formula & space group & case & method & remark & result & expt. \\
\hline
LaCsSeTe & R3m & - & hybrid DFT (HSE06) & - & calculated minimum vertical band gap 2.893 eV & - \\
SbNS$_{2}$Cl$_{6}$ & Immm & - & rev-vdW-DF2 & - & formation energy -0.5 eV atom⁻¹ & - \\
Co2Pt7 & P-31m & - & HISS & - & electronic density of states near the Fermi level (within about 0.2 eV) 0.369 states/eV per atom; spin polarization ratio near the Fermi energy -38.68 %; maximum spin magnetic moment on a single atom 2.524 Bohr magnetons & - \\
Co3Ni2Cu2 & R3m & at 6 GPa & DFT (r2SCAN) & - & (V − V$_{0}$)/V$_{0}$ -2.830 % & - \\
Sr$_{2}$Ca$_{2}$AsBiO & I4mm & (110)-plane biaxial strain: +1.5% & DFT (PBEsol) & - & atomic volume 27 A^3/atom & - \\
Zn$_{2}$CuPdSr$_{4}$ & P$\bar{6}$2m & - & DFT (PBEsol) & doubtful & electronic density of states near the Fermi level (within about 0.4 eV) 0.716 states/eV per atom; energy per atom referenced to the P$\bar{6}$m2 atomic arrangement 0.802 meV atom⁻¹ & - \\
La3YLu2O9 & P3m1 & -3% biaxial strain in the (10-10) plane, other dimensions held & HSE06+BSE & - & 589 nm refractive index with excitonic contributions included 2.168 & - \\
Ag$_{3}$AsS$_{3}$Te & R3m & - & DFT (PBEsol) & - & formation energy 0.1 eV atom⁻¹ & - \\
spinel Ti$_{2}$MgO$_{4}$ & - & biaxially strained by -3.6% in the (111) plane, cell otherwise fixed & PET-OMat-S (machine-learned potential) & - & strain energy 33.28 meV atom⁻¹; mean biaxial stress (tension positive) -14.36 GPa & - \\
HfPo & P63/mmc & - & DFT (r2SCAN) & - & cell parameter a 3.758 Å; c-axis lattice parameter 8.301 Å; D$_{calc}$ 12.68 g cm⁻³; mean nearest-neighbour distance 3.002 Å; shortest distance between hafnium and a neighbouring atom 3.002 Å & a = 4.058, c = 6.717 Å \\
Ta$_{2}$K$_{2}$Se$_{3}$S & P3m1 & - & DFT (r2SCAN) & - & stiffness matrix element C33 145.1 GPa; stiffness matrix element C44 42.31 GPa; Voigt-Reuss-Hill Poisson ratio ν$_{VRH}$ 0.234; longitudinal sound speed in the polycrystalline material 4.436 km/s; isotropic aggregate V$_{S}$ 2.615 km/s; Debye characteristic temperature from elastic data 308.4 K & - \\
wolframite-type VInO$_{4}$ & P2/c & - & DFT (r2SCAN) & - & atomic volume 11 A^3/atom & VInO4 (Cmcm): volume = 13.53 Å³/atom (diffraction) \\